First-principles data

GGA-PBE run on thulium orthoferrite (space group Pnma) finished: formation energy = -2.4 eV/atom
DFT-LDA run on Li2PbGeS4 (space group I-42m) finished: volume = 20 Å³/atom
r2SCANh run on bcc vanadium finished: spin moment of V = 0.58 μB
HSEsol run on skutterudite cobalt triarsenide (space group Im-3) finished: calculated band gap = 0.5 eV [expt.: band gap = 0.25 eV (thermal gap, approximate)]
MS2 run on rock salt ytterbium monosulfide (space group Fm-3m) (remark: without LO-TO splitting) finished: highest zone-center phonon = 242 cm-1 [expt.: zone-centre TO phonon = 199 cm⁻¹ (IR)]
r2SCAN+rVV10 run on cadmium orthosilicate (space group Fddd) finished: volume = 12 Å³/atom
HSE06+D3 run on iridium disulfide (space group Pnma) finished: calculated band gap = 1.4 eV [expt.: optical gap = 0.9 eV (300 K, direct)]
DFT-LDA run on Cs3Nb2AsSe11 (space group Cc) finished: volume = 29 Å³/atom [expt.: volume = 31.08 Å³/atom (diffraction)]
r²SCAN run on B2 TiRu (space group Pm-3m) finished: formation energy = -0.8 eV/atom [expt.: formation enthalpy = -154 kJ/mol, or -0.7981 eV/atom (calorimetry)]
r2SCAN+rVV10 run on cubic Laves phase GdFe2 finished: volume = 17 Å³/atom
HSE run on spinel nickel chromite (space group Fd-3m) finished: formation energy = -2.1 eV/atom [expt.: formation enthalpy = -1375.7 kJ/mol, or -2.0369 eV/atom (cubic, 298 K)]
r2SCAN+D3 run on HoIr2 (space group Fd-3m) finished: formation energy = -0.9 eV/atom
PBEsol+U run on α′-NaV2O5, r2SCAN+U relaxed structure (remark: on the structure from r²SCAN+U, of the electrons alone, at long wavelengths) finished: refractive index = 2.90, birefringence = 2.18
r2SCAN+D3 run on BaEu2ZnO5 (space group Pnma) finished: spin moment of Eu = 5.97 μB
r2SCAN+D3 run on rhombohedral perovskite praseodymium aluminate finished: isotropic shear modulus = 126 GPa, isotropic Young's modulus = 315 GPa, isotropic Poisson's ratio = 0.250, elastic constant C11 = 376 GPa, elastic constant C12 = 144 GPa, elastic constant C13 = 102 GPa
r2SCAN+D4 run on CuMnO2 (space group C2/m) finished: formation energy = -1.6 eV/atom
SCAN run on A15 Nb3Sn (space group Pm-3n) finished: formation energy = -0.3 eV/atom [expt.: NbSn0.3333 (alloy, Pm-3n): formation enthalpy = -0.1678 eV/atom (298 K, Knudsen effusion mass spectrometry at high temperature)]
r2SCAN0 run on potassium chloride finished: TO phonon at Γ = 144 cm⁻¹ [expt.: zone-centre TO phonon = 142 cm⁻¹ (infrared reflectivity oscillator fit)]
optB86b-vdW run on Tm2ZnS4 (space group Pnma) finished: formation energy = -1.8 eV/atom
MS2 run on Cs2MgGe3Se8 (space group P212121) finished: volume = 33 Å³/atom [expt.: volume = 30.95 Å³/atom (293 K, diffraction)]
RPBE run on K2Si4O9 (space group P63/m) finished: volume = 13 Å³/atom [expt.: volume = 12.00 Å³/atom (diffraction)]
SCAN run on sodium lutetium sulfide (space group R-3m) finished: volume = 21 Å³/atom [expt.: volume = 21.69 Å³/atom (300 K, diffraction)]
vdW-DF3-opt2 run on iodine monochloride (space group P21/c) finished: lattice constant a = 11.639 Å, lattice constant b = 4.263 Å, lattice constant c = 11.802 Å, cell angle β = 117.37 degrees
GGA-PBEsol run on yttrium iron garnet (YIG) finished: magnetic moment = 0.2 μB/atom [expt.: saturation moment per atom = 0.25 μB (garnet, 0 K)]